Calculated properties

HSE06@PBE run on WSSe (P-3m1), -2.4% biaxial strain in the (0001) plane finished: calculated band gap = 1.21 eV [expt.: WSSe (P3m1): optical gap = 1.84 eV (film, 1 layer, photoluminescence band centre)]
PET-OMAD-S (machine-learned potential) run on BaPb3 (R-3m), -1.5% biaxial strain in the (0001) plane finished: volume = 32.0 Å³/atom
SevenNet-l3i5+D3(BJ) (machine-learned potential) run on tetragonal In₂PAs (#115), +2.25% shear, axes [001] and [100] finished: energy relative to the unstrained cell = 1.440 meV/atom, shear stress = 0.756 GPa
r²SCAN run on rock salt aluminum nitride, P = 1.5 GPa finished: volume = 8.2 Å³/atom [expt.: AlN (P63mc) at ambient pressure: volume = 10.43 Å³/atom (diffraction)]
PET-OMat-S (machine-learned potential) run on half-Heusler NbFeBi finished: bulk modulus = 164 GPa
LAK run on tetragonal HfSnTe₄ (#82) (remark: doubtful: it includes the strain energy of another functional's geometry) finished: formation energy = -0.34 eV/atom
PBE run on orthorhombic SnPtS₄ (#74), +3% shear, axes [100] and [010] (remark: doubtful) finished: electron effective mass = 0.46 m_e
r²SCAN run on cubic Ni₃Fe (#225) (remark: doubtful: it includes the strain energy of another functional's geometry) finished: formation energy = 0.01 eV/atom
MACE-MPA-0+D3(BJ) (machine-learned potential) run on La3NbO7 (Cmcm) finished: formation energy = -3.51 eV/atom
PBE+D3(BJ)-ATM run on trigonal Al₂PAs (#156) finished: electron effective mass = 0.37 m_e
LDA run on tetragonal germanium dioxide (#92) finished: volume = 13.7 Å³/atom [expt.: GeO2 (P42/mnm): volume = 9.21 Å³/atom (diffraction)]
SevenNet-0 (machine-learned potential) run on triclinic K₂Li₈TaNbO₁₀ (#1), +1.6% (010) biaxial strain finished: volume = 11.7 Å³/atom
PBE run on trigonal VMoSTe₃ (#156) finished: largest spin moment on one atom = 1.280 μB
PBE run on Cd2HgS2Se (Imm2) (remark: doubtful: the gap is so narrow that the bands may be inverted) finished: electron effective mass = 0.03 m_e
PBE+D3(BJ) run on α-titanium nitride bromide, uniaxially strained by -4.5% along [001] finished: energy relative to the unstrained cell = 4.699 meV/atom, uniaxial stress, positive in tension = -1.903 GPa
PBE run on monoclinic niobium pentoxide (#10) (remark: doubtful: it includes the strain energy of another functional's geometry) finished: energy relative to the I4/mmm structure = -80.83 meV/atom
PBE+D3(BJ) run on rhombohedral InSbSe₂Te (#160) (remark: doubtful: the gap is so narrow that the bands may be inverted) finished: electron effective mass = 0.20 m_e
PBE run on WMo₃O₁₂, nanosheet, +1% in-plane biaxial strain finished: electron effective mass = 0.75 m_e
HSE06@PBE run on tetragonal SrCa₂F₆ (#139) finished: calculated smallest direct gap = 9.406 eV
r²SCAN run on orthorhombic titanium(III) phosphate (#63), +0.5% (010) biaxial strain finished: calculated band gap = 0.00 eV
PET-OMat-S (machine-learned potential) run on rhombohedral MnCo₃ (#166) finished: formation energy = 0.07 eV/atom
AM05 run on KLaNb2O6 (P4/mmm) finished: volume = 13.0 Å³/atom
PBE run on LiAgTa2O6 (R3), -1.5% biaxial strain in the (0001) plane, other dimensions held finished: electron effective mass = 0.91 m_e
r²SCAN run on cubic tungsten trisulfide (#221), +3% (001) biaxial strain (remark: doubtful) finished: energy relative to the unstrained cell = 30.64 meV/atom
PET-OMAD-S (machine-learned potential) run on Li5AgTe3 (P-62m) finished: formation energy = -0.66 eV/atom
PET-OMat-S (machine-learned potential) run on tetragonal MnFe₆Pt (#123) finished: lowest optical phonon at the zone centre (negative if imaginary) = 116.5 cm⁻¹
MACE-MPA-0 (machine-learned potential) run on Ta₂PdSe₆, nanosheet, uniaxial strain ε_yy = -1.6%, y in-plane and ⊥ shortest lattice vector finished: energy relative to the unstrained cell = 2.367 meV/atom, uniaxial stress, positive in tension = -1.335 N/m
LDA (VWN) run on CuCl, sheet finished: electron effective mass = 0.50 m_e
PBE run on L10 AuCu (#123), +2% (001) biaxial strain finished: lowest optical phonon at the zone centre (negative if imaginary) = 149.5 cm⁻¹
optB88-vdW run on orthorhombic Cu₆AlSn (#25) finished: formation energy = -0.06 eV/atom
PBEsol run on GeSb2Se2Te2 (R-3m), at 1 GPa finished: lattice constant a = 4.089 Å, lattice constant c = 37.15 Å, density = 6.755 g/cm³, mean distance to the nearest neighbour = 2.864 Å, shortest distance from Te to its first shell of neighbours = 2.873 Å, longest distance from Te to its first shell of neighbours = 3.079 Å
MACE-MPA-0 (machine-learned potential) run on rhombohedral RuFeSi₄ (#166) finished: formation energy = -0.28 eV/atom